Computed values

| Compound | Symmetry | experimental value | Method | Remark | Total magnetic moment per atom [Bohr magnetons per atom] |
|---|---|---|---|---|---|
| Ga2TeSe2 | Cc | - | r2SCAN+rVV10 | - | 0.00 |
| Ga5As5H5I2BrCl2 | P3m1 | - | HSE06+D3 | - | 0.00 |
| intermetallic Li₈Hg₂Sn | R3̄m, No. 166 | - | r2SCAN | - | 0.00 |
| Ti₇O₁₁ (titanium oxide) | C2/m, No. 12 | - | r2SCAN | the magnetic order is undecided | 0.00 |
| Cd3SeS2 | I4/mmm | - | r2SCAN+rVV10 | - | 0.00 |
| intermetallic Zr₄Nb₄Ni | I4/mmm, No. 139 | - | r2SCAN | - | 0.00 |
| Zr2Rh2GeTe | P-4m2 | - | PBEsol | - | 0.00 |
| PbZrO3 | P4/nmm | - | HSE06 | - | 0.00 |
| VW₂O₆ (vanadium tungsten oxide) | P4₂/mnm, No. 136 | - | r2SCAN | - | 0.00 |
| intermetallic LaCo₂Ga | Pmma, No. 51 | - | r2SCAN | the magnetic order is undecided | 0.00 |
| ThIrSb (thorium iridium antimonide) | P6̄2m, No. 189 | - | r2SCAN | - | 0.00 |
| FeCu | P4/mmm | FeCu (alloy, Fm-3m): saturation moment per atom 1.162 μB (0 K, saturation magnetization) | OFR2 | - | 1.36 |
| Ta₂ZnC (tantalum zinc carbide) | P6₃/mmc, No. 194 | - | PBEsol | - | 0.00 |
| Na₅NiO₄ (sodium nickel oxide) | Pbca, No. 61 | - | r2SCAN | - | 0.00 |
| NaCdSb (sodium cadmium antimonide) | Pbca, No. 61 | - | r2SCAN | - | 0.00 |
| Mg4HgS5 | I4/m | - | r2SCAN | - | 0.00 |